r²SCAN+SOC gives In substituting for Sn (site 1 of 2) in tetragonal TiPt₁₂Sn₃ (P4/mmm) (1 of 6 replaced) (remark: doubtful: it includes the strain energy of another functional's geometry) a substitution energy E_sub of -0.47 eV.
DFT (r2SCAN) predicts that rhombohedral PtPd₃Cu₃ (R3̄) has an a of 7.086 Å and a c lattice constant of 13.14 Å.
hybrid DFT (HSE06) predicts that the (101) α-CuAlBr₄ surface (15.0-Å-thick slab) has a theoretical E_gap of 4.07 eV. In experiments on bulk CuAlBr4 (P-42c), the optical gap is 4.39 eV (powder, diffuse reflectance onset).
hybrid DFT (HSE06) gives monoclinic NiIr₂Si₂ (C2/m) a mean density of states in a window of roughly ±0.4 eV centred on E_F of 0.362 states/eV per atom.